DFT results

Task: estimate the LAK result for ordered Sr$_{0.25}$Ba$_{0.75}$S in R-3m, No. 166.
Answer: average volume per atom 32.4 Å3/atom

Task: estimate the OFR2 result for Pd$_{4}$V$_{3}$ in P6/mmm, No. 191.
Answer: average volume per atom 13.9 Å3/atom

Q: What does HSE06+D3(BJ) give for N$_{2}$Se$_{3}$O$_{2}$ in C2/c, No. 15?
A: The average volume per atom is 18.0 Å3/atom.

Q: What does r2SCAN+SOC give for SnSi3 in P-6m2?
A: The average volume per atom is 23.5 Å3/atom.

Task: estimate the r2SCAN result for ZnCu$_{2}$GeTe$_{3}$S in Cm, No. 8.
Answer: average volume per atom 24.8 Å3/atom

Task: estimate the r2SCAN result for AlSc$_{3}$Si$_{2}$ in Immm, No. 71.
Answer: average volume per atom 18.8 Å3/atom

Q: What does PBEsol give for CdZnMg$_{2}$S$_{4}$ in I-4, No. 82?
A: The average volume per atom is 22.2 Å3/atom.

Q: What does HSE06 give for Mo2RhPt in Pmmm?
A: The average volume per atom is 14.6 Å3/atom.

Task: estimate the MACE-MPA-0 (machine-learned potential) result for Cd$_{3}$ZnAu$_{4}$La$_{2}$ in C222, No. 21.
Answer: average volume per atom 23.3 Å3/atom

Q: What does rev-vdW-DF2 give for Li$_{3}$N in Pm-3m, No. 221?
A: The average volume per atom is 14.7 Å3/atom.
Experiment gives Li3N (P6/mmm) a volume of 11.36 Å³/atom (diffraction).

Task: estimate the r2SCAN result for RbO in Cmce, No. 64.
Answer: average volume per atom 22.0 Å3/atom

Task: estimate the SevenNet-l3i5 (machine-learned potential) result for Zr3Ir2In3 in P-62m.
Answer: average volume per atom 20.7 Å3/atom